Calculated properties

Q: What does r2SCAN0 give for LiBF₄ (lithium tetrafluoroborate) (I4₁/a)?
A: The volume is 10.7 Å3/atom.
As measured, LiBF4 (P3121) has a volume of 12.67 Å³/atom (200 K, diffraction).

Q: What does DFT (r2SCAN) give for Np2Se3S2 (P42/mcm) (remark: the magnetic order is undecided)?
A: The net spin moment is 0.90 μB/atom.

Task: estimate the r2SCAN+U result for RbFe₂F₇ (Ima2).
Answer: formation energy from the elements -2.75 eV per atom

Task: estimate the r2SCAN+rVV10 result for TlCuSe (P4/nmm).
Answer: net spin moment 0.00 μB/atom

Q: What does DFT (PBE) give for B1 yttrium monoselenide?
A: The formation energy from the elements is -1.78 eV per atom.

Q: What does DFT (r2SCAN) give for KFe₄O₇ (P312)?
A: The ρ is 4.05 g/cm^3, the cohesive energy per atom is 4.97 eV per atom and the density of states at the Fermi level is 0.261 per eV per atom.

Q: What does DFT (r2SCAN) give for GdCu₄Al (Cmmm)?
A: The ρ is 7.96 g/cm^3, the energy relative to competing phases is -11 meV/atom, the cohesive energy per atom is 4.17 eV per atom and the density of states at the Fermi level is 0.42 per eV per atom.

Q: What does DFT (r2SCAN) give for Ba₂Fe₂O₅ (dibarium ferrite) (C2/c)?
A: The max. atomic moment is 3.39 Bohr magnetons, the spontaneous magnetization is 0.00 T and the energy gain of the FM state over the most stable alternative spin configuration is -347 meV per magnetic atom.
Experimentally, BaFeO2.5 (monoclinic vacancy-ordered perovskite, P21/c) has an ordered moment of 4.2 μB (for Fe, 300 K, neutron powder diffraction).

Task: estimate the DFT (r2SCAN) result for AgAuF5 (C2/c).
Answer: formation energy from the elements -1.25 eV per atom

Q: What does DFT (r2SCAN) give for NaHSe (sodium hydrogen selenide) (Ama2)?
A: The ρ is 2.31 g/cm^3 and the cohesive energy per atom is 2.68 eV per atom.

Task: estimate the r2SCAN+rVV10 result for Cs2MnFe(CN)6 (Fm-3m).
Answer: shear elastic modulus 14 GPa and Young's modulus E 39 GPa

Task: estimate the DFT (PBE) result for CuCl9 (R-3).
Answer: max. atomic moment 0.64 Bohr magnetons, spontaneous magnetization 0.00 T and energy gain of the FM state over the most stable alternative spin configuration -6.9 meV per magnetic atom

Task: estimate the r2SCAN+U result for Mn₂F₅ (P-1).
Answer: max. atomic moment 4.07 Bohr magnetons, spontaneous magnetization 0.00 T and energy gain of the FM state over the most stable alternative spin configuration -11 meV per magnetic atom

Task: estimate the DFT (r2SCAN) result for NaZnSb (P4/nmm).
Answer: ρ 4.80 g/cm^3, cohesive energy per atom 2.11 eV per atom and density of states at the Fermi level 0.08 per eV per atom

Task: estimate the DFT (r2SCAN) result for CrTh₂N₃ (Immm).
Answer: ρ 10.55 g/cm^3, energy relative to competing phases -83 meV/atom, cohesive energy per atom 6.57 eV per atom and density of states at the Fermi level 0.12 per eV per atom
In the lab, it shows a density of 10.623 g/cm³ (U2CrN3 type, X-ray density).

Task: estimate the r2SCAN+D3 result for ZrNI (Cmcm).
Answer: volume 23.1 Å3/atom

Q: What does DFT (r2SCAN) give for MnAlSi (I4mm)?
A: The net spin moment is 0.00 μB/atom.

Q: What does hybrid DFT (HSE06) give for double perovskite cesium sodium scandium chloride (Fm-3m)?
A: The calculated energy gap is 5.54 eV.

Task: estimate the DFT (r2SCAN) result for Cs₃CuO₃ (C2/m).
Answer: volume 24.8 Å3/atom

Q: What does DFT (PBE) give for ScCo2RuB2 (Cmmm)?
A: The ρ is 7.13 g/cm^3, the energy relative to competing phases is 45 meV/atom, the cohesive energy per atom is 6.08 eV per atom and the density of states at the Fermi level is 0.64 per eV per atom.

Task: estimate the DFT (r2SCAN) result for MnFeB (Fmmm) (no spin).
Answer: shear elastic modulus 189 GPa and Young's modulus E 478 GPa

Q: What does hybrid DFT (HSE06) give for defect chalcopyrite HgGa2Te4 (I-4)?
A: The calculated lowest direct bandgap is 1.53 eV.

Task: estimate the DFT (r2SCAN) result for MgMn₂Ni₄Al (P4/mmm) (remark: the magnetic order is undecided).
Answer: net spin moment 0.00 μB/atom

Task: estimate the DFT (r2SCAN) result for Sc₃Pd₂CuAl₃ (P-62m).
Answer: ρ 5.31 g/cm^3, energy relative to competing phases 1 meV/atom, cohesive energy per atom 4.64 eV per atom and density of states at the Fermi level 0.54 per eV per atom

Q: What does r2SCAN fit to orders, Monte Carlo give for Mn₂ScTaO₆ (R3) (transition: Curie)?
A: The Curie temperature from exchange parameters fitted to energies of magnetic configurations is 87 K.

Q: What does DFT (r2SCAN) give for monoclinic cobalt metavanadate?
A: The ρ is 4.24 g/cm^3 and the cohesive energy per atom is 5.70 eV per atom.

Task: estimate the r2SCAN+rVV10 result for Sr₄SiI₄ (C2/m).
Answer: volume 40.8 Å3/atom

Q: What does r2SCAN+U give for K₄ScCr₂F₁₂ (Imma)?
A: The volume is 15.1 Å3/atom.

Q: What does DFT (r2SCAN) give for AgTaF₉ (P1)?
A: The volume is 14.4 Å3/atom.

Task: estimate the DFT (r2SCAN) result for MgGa₂Te₄ (I-4).
Answer: volume 32.7 Å3/atom

Q: What does PBE+U give for NiFeVO₅ (C2/c)?
A: The net spin moment is 0.00 μB/atom.

Task: estimate the r2SCAN+rVV10 result for MnGa₂Sb₂ (Ibam).
Answer: net spin moment 0.59 μB/atom